DFT results

Calculations on AuAgCo6In4 (P3m1) with vdW-DF2 yield a calculated band-gap energy of 0.00 eV. With DFT (PBEsol), we obtain for Ir7Cd (Fm-3m) a B_0 of 334 GPa. With PET-OMAD-S (machine-learned potential), we obtain for h-ZrRuP (P-62m) (+1% biaxial strain in the (11-20) plane, other dimensions held) a total energy per atom referenced to zero strain of 4.175 meV atom⁻¹ and an average in-plane normal stress (+ tensile, − compressive) of 4.421 GPa. With DFT (LDA), we obtain for Sr3PbS4 (P4/mmm) an E_f of -1.90 eV/atom. With DFT (r2SCAN), we obtain for SrMg2PbGe (I4mm) (remark: doubtful: the average over energy may be far from the value at the Fermi level itself, and can even change the other way) a density of electronic states g(E) within roughly 0.4 eV on either side of the Fermi level of 0.322 states/eV per atom. Calculations on Ti8MoWIr6 (I4/mmm) with MACE-MPA-0 (machine-learned potential) (remark: without LO-TO splitting) yield a highest phonon wavenumber at q = 0 (without LO–TO splitting) of 301 cm^-1. Calculations on C20H24N4O10 (P-1) (at 1.5 GPa) with HSE06+D3 yield a calculated smallest direct gap of 3.116 eV. With r²SCAN+rVV10, we obtain for InB3N4 (Cm) an electron band mass of 0.36 m0. Calculations on Sc2In2GaN5 (R3m) (at 20 GPa) with SCAN yield a calculated band-gap energy of 2.30 eV. With r²SCAN0, we obtain for Cd2Al2Se3Te2 (P-3m1) (-3% biaxial strain in the (0001) plane) a calculated band-gap energy of 2.58 eV. Calculations on S (I4/mmm) with r²SCAN+D3(BJ) yield an atomic volume of 22.1 Å3/atom. As measured, S (Fddd) has a volume of 25.76 Å³/atom (298 K, diffraction). With N12, we obtain for CuAuIn3 (P2/m) (on the lattice of PdAuIn3) a density of electronic states g(E) within roughly 0.2 eV on either side of the Fermi level of 0.415 states/eV per atom. Calculations on LaAuIn5 (P4/mmm) with DFT (PBEsol) yield a density of electronic states g(E) within roughly 0.2 eV on either side of the Fermi level of 0.414 states/eV per atom, a G_H of 27.84 GPa, an aggregate Young's modulus Y (VRH) of 73.03 GPa, a C11 of 111.1 GPa, a C12 of 34.78 GPa and a C13 of 45.93 GPa. Calculations on Mg4ZnTe5 (R-3m) with PET-MAD-S 1.6 (machine-learned potential) yield a C44 of 26.21 GPa, a Poisson's ratio (Voigt–Reuss–Hill average) of 0.294, a longitudinal sound velocity v_l (polycrystalline) of 3.882 km/s, a S-wave velocity of the polycrystalline material of 2.099 km/s and a Debye characteristic temperature from elastic data of 235.7 K. Calculations on CaC2 (P42/mnm) with DFT (PBEsol) yield an atomic volume of 16.8 Å3/atom. Measurements on CaC2 (P-1) find a volume of 16.32 Å³/atom (diffraction). With DFT (PBEsol), we obtain for InGaNSb (Pmmm) (remark: without LO-TO splitting) a highest phonon wavenumber at q = 0 (without LO–TO splitting) of 237 cm^-1. Calculations on Mg6SnO8 (Fm-3m) with DFT (r2SCAN) (remark: doubtful: the pseudopotential, basis or grid may have caused an error) yield an electron band mass of 0.36 m0. With rev-vdW-DF2, we obtain for PbHg3S2Se2 (Pmm2) (Amm2 order) (remark: doubtful: it includes the strain energy of another functional's geometry) an energy relative to the ordered Fmm2 structure of 8.517 meV atom⁻¹. Calculations on Sc2Se3 (Fddd) with SG4 yield a calculated band-gap energy of 0.35 eV. Measurements on Sc2Se3 (Fddd) find a band gap of 2.13 eV. With DFT (r2SCAN), we obtain for Ag2CrGaO4 (C2/m) an atomic volume of 12.0 Å3/atom. Calculations on Os3O6Br5Cl (Fmm2) (-1% uniaxial strain along [100]) with r²SCAN+D3(BJ) yield a density of electronic states g(E) within roughly 0.4 eV on either side of the Fermi level of 0.657 states/eV per atom, a total energy per atom referenced to zero strain of 0.845 meV atom⁻¹ and an applied uniaxial stress (σ > 0 for tension) of -1.254 GPa. With HISS, we obtain for TaRu4Al3 (P4/mmm) a wavenumber of the lowest-lying optical phonon at the Brillouin zone centre (negative if imaginary) of 152.5 cm^-1. With rVV10, we obtain for CS2 (R-3m) an atomic volume of 25.1 Å3/atom. With MACE-MPA-0 (machine-learned potential), we obtain for Ti2BiSb3 (Fmm2) an atomic volume of 22.2 Å3/atom.